Simulation summary

Formula & Symmetry & System & Method & Remark & Result & experimental value \\
\hline
trigonal ZrMo$_{3}$S$_{5}$Te$_{3}$ & P3m1 & - & LDA & - & density of states within about 0.4 eV of the Fermi level 0.309 states/eV per atom; largest spin moment on one atom 0.004 μB & - \\
cubic BaTiO3 & Pm-3m & - & r2SCAN & - & volume 12.7 Å³ per atom & volume = 12.86 Å³/atom (diffraction) \\
primitive-mixed CuAu Cu$_{2}$ZnSnS$_{4}$ & - & - & HSE06 & - & computed smallest direct gap 1.170 eV & - \\
tetragonal ordered In$_{0.6}$Al$_{0.4}$P & I-4m2 & -2% biaxial strain in the (001) plane & GFN1-xTB (tight binding) & - & volume 24.0 Å³ per atom & - \\
CsKCu2Cd2S4 & Cmm2 & - & HSE06 & - & highest zone-centre vibration of the computed cell 390.3 cm⁻¹ & - \\
rhombohedral CaHfO$_{3}$ & R-3 & - & PET-MAD-S 1.6 (machine-learned potential) & - & energy relative to the Imma structure 9.57 meV/atom & - \\
rhombohedral CaBi$_{2}$ZrO$_{6}$ & R3 & at 6 GPa & r2SCAN & - & lowest optical phonon at the zone centre (negative if imaginary) 83.17 cm⁻¹; mean electronic relative permittivity 5.362; long-wavelength refractive index (mean over directions) 2.316; birefringence (extraordinary less ordinary index) -0.079 & - \\
tetragonal TaTiSb & P4/nmm & - & r2SCAN & - & resistivity times mean free path, ρλ (along c) 27.08 10⁻¹⁶ Ω m² & - \\
triclinic CaCd$_{2}$Al$_{2}$Se$_{6}$ & P1 & - & r2SCAN & - & formation energy -1.07 eV per atom & - \\
tetragonal ZrCuAg$_{2}$ & I-4m2 & on the lattice of ZrAuAg2 & HSE12s & - & density of states within about 0.2 eV of the Fermi level 0.598 states/eV per atom; mean Fermi velocity 4.331 10⁵ m/s & - \\
monoclinic Cu$_{2}$CdPbSTe$_{3}$ & Cm & - & SevenNet-0 (machine-learned potential) & without LO-TO splitting & highest zone-center phonon frequency 282 cm⁻¹ & - \\
cubic Hf$_{2}$RuCu & Fm-3m & +0.8% uniaxial strain along [110] & WC & - & density of states within about 0.2 eV of the Fermi level 0.749 states/eV per atom; mean Fermi velocity 3.745 10⁵ m/s & - \\
tetragonal TiNiPt$_{5}$ & P4/mmm & - & PBEsol & without LO-TO splitting & highest zone-center phonon frequency 273 cm⁻¹ & - \\
Pt5Li & P4/mmm & - & PET-OMat-S (machine-learned potential) & - & volume 15.1 Å³ per atom & - \\
C15 LaIr$_{2}$ & - & - & MACE-MPA-0 (machine-learned potential) & - & volume 19.4 Å³ per atom & volume = 18.92 Å³/atom (diffraction) \\
trigonal Na$_{2}$ZrF$_{6}$ & P-31m & - & PBEsol & - & shear modulus (Hill average) 22.65 GPa; Young's modulus (Hill average) 57.72 GPa; elastic constant C11 64.31 GPa; elastic constant C12 25.02 GPa; elastic constant C13 34.71 GPa; elastic constant C33 67.68 GPa & - \\